DFT results

crystal	space group	system	method	remark	result	measured
high quartz (silica)	-	-1.6% biaxial strain in the (0001) plane	PET-MAD-S 1.6 (machine-learned potential)	-	average volume per atom 13.5 Å^3/atom	unstrained SiO2 (P6222): volume = 13.23 Å³/atom (diffraction)
NaO<sub>3</sub>Cl	P2<sub>1</sub>/m, #11	-	PBE	doubtful: it includes the strain energy of another functional's geometry	E<sub>form</sub> -0.64 eV/atom	NaO3Cl (cubic, P213): formation enthalpy = -365.8 kJ/mol, or -0.7583 eV/atom
ordered Hf<sub>0.75</sub>Zr<sub>0.25</sub>O<sub>2</sub>	P-42m, #111	+0.8% biaxial strain in the (001) plane	PBE	-	out-of-plane strain normal to (001) -0.308 %	-
MnNiSbI	P3m1, #156	-	PBEsol	-	total magnetic moment per atom 0.81 μB/atom	-
Pb<sub>3</sub>Zn<sub>3</sub>STe<sub>5</sub>	P3m1, #156	-	PBEsol	-	average volume per atom 33.7 Å^3/atom	-
Bi7Br3	C2/m	-	revPBE	-	total density of states (TDOS) at E<sub>F</sub> 0.494 states/eV per atom	-
CoAuAl	P3m1, #156	-	r2SCAN	-	total magnetic moment per atom 0.49 μB/atom	-
ZnPbSSe	P3m1	-	PBEsol	-	effective mass of electrons 0.36 mₑ	-
Ta<sub>3</sub>WSi<sub>2</sub>	C2, #5	-	PBE	-	E<sub>form</sub> -0.44 eV/atom	-
lead metastannate (PbSnO<sub>3</sub>)	Amm2, #38	+2.25% biaxial strain in the (010) plane	PBE	-	average volume per atom 14.7 Å^3/atom	unstrained PbSnO3 (Fd-3m): volume = 15.39 Å³/atom (diffraction)
ordered CdS<sub>0.75</sub>Se<sub>0.25</sub>	Pm, #6	-	PBEsol	-	lattice parameter a 9.901 Å; lattice parameter b 4.168 Å; c-axis length 9.912 Å; mass density 5.082 g/cm^3; average nearest-neighbour interatomic distance 2.535 Å; lattice parameter β (conventional cell) 93.50 deg	-
cadmium chloride (CdCl<sub>2</sub>)	I-42d, #122	-	MACE-MPA-0 (machine-learned potential)	doubtful: it relaxed to a cell whose proportions differ from the given one's by over 8%	average volume per atom 36.0 Å^3/atom	CdCl2 (R-3m): volume = 24.94 Å³/atom (diffraction)
Ir<sub>2</sub>NiCuAl<sub>8</sub>	C222, #21	-	PBE	-	E<sub>form</sub> -0.49 eV/atom	-
ordered Hf<sub>0.25</sub>Ti<sub>0.75</sub>Si	Pm, #6	Pm order with 30% unlike pairs	r2SCAN	-	density of states within about 0.4 eV of the Fermi energy 0.352 states/eV per atom; relative energy vs. P21/m ordering -3.713 meV per atom	-
Ti	Im-3m	at 20 GPa	r2SCAN	-	average volume per atom 14.9 Å^3/atom	Ti (Im-3m) at ambient pressure: volume = 17.68 Å³/atom (298 K, diffraction)
InAlO<sub>3</sub>	R3c, #161	+1% biaxial strain in the (10-10) plane	PBE	doubtful	directional harmonic mean hole mass ⟨1/m<sub>h</sub>*⟩⁻¹ 2.632 mₑ	-
platinum (Pt)	-	-	BLYP	-	total density of states (TDOS) at E<sub>F</sub> 2.295 states/eV per atom; Fermi velocity averaged over the Fermi surface 3.558 10⁵ m/s	-
ordered CoGe<sub>0.4</sub>Si<sub>0.6</sub>	P4/mmm, #123	-	SevenNet-l3i5 (machine-learned potential)	-	E<sub>form</sub> -0.33 eV/atom	-
FeMn3Zn4	P4/mmm	+3% biaxial strain in the (001) plane, other dimensions held	PBE+rVV10L	-	total magnetic moment per atom 1.39 μB/atom	-
MoReSn<sub>2</sub>S<sub>8</sub>	P3m1, #156	-1.5% biaxial strain in the (0001) plane	PBE+D3(BJ)	-	density of states within about 0.4 eV of the Fermi energy 0.247 states/eV per atom; energy relative to the unstrained structure 6.804 meV per atom; half-trace of the in-plane stress tensor (compression negative) -3.709 GPa	-
RbLiTa<sub>2</sub>O<sub>6</sub>	Pmm2, #25	-1% uniaxial strain along [100]	PBEsol	-	calculated bandgap energy 2.14 eV	-
ReFePtNi	Pmmm	on the lattice of MnFePtNi	PBE	doubtful	Fermi velocity averaged over the Fermi surface 2.350 10⁵ m/s	-
Ge3SiO8	C2	-	r2SCAN	-	effective mass of electrons 0.51 mₑ	-
Mg6CdZnO8	P2/m	+1.5% biaxial strain in the (010) plane, other dimensions held	PBEsol	-	energy relative to the unstrained structure 4.629 meV per atom; half-trace of the in-plane stress tensor (compression negative) 5.397 GPa	-